Calculated properties

Dion–Jacobson layered perovskite CsLaNb₂O₇, [100] axis strained uniaxially by +2% by PET-MAD-S 1.6 (machine-learned potential) -> cell volume per atom 15.8 A^3/atom; vs measured: unstrained CsLaNb2O7 (P4/mmm): volume = 15.49 Å³/atom (296 K, diffraction)
ZrPt3Si3Ge [Pm] by PET-OMAD-S (machine-learned potential) -> Hill shear modulus 47.00 GPa, VRH Young's modulus 127.6 GPa, Hill-averaged Poisson ratio 0.358, polycrystalline P-wave velocity 4.394 km/s, shear sound speed (polycrystalline) 2.067 km/s, θD from the mean sound velocity 276.5 K
trigonal Ge₃Si₂C₃ [P3m1, trigonal] by DFT-PBE -> lattice parameter a 3.299 Å, length of lattice vector c 11.78 Å, volumetric mass density 4.635 g/cm³, avg. NN distance rNN 1.962 Å
monoclinic CuBiBr₂I₂ [P2/m, monoclinic], at 4.5 GPa by vdW-DF-C09 -> CBM effective mass 0.36 m_e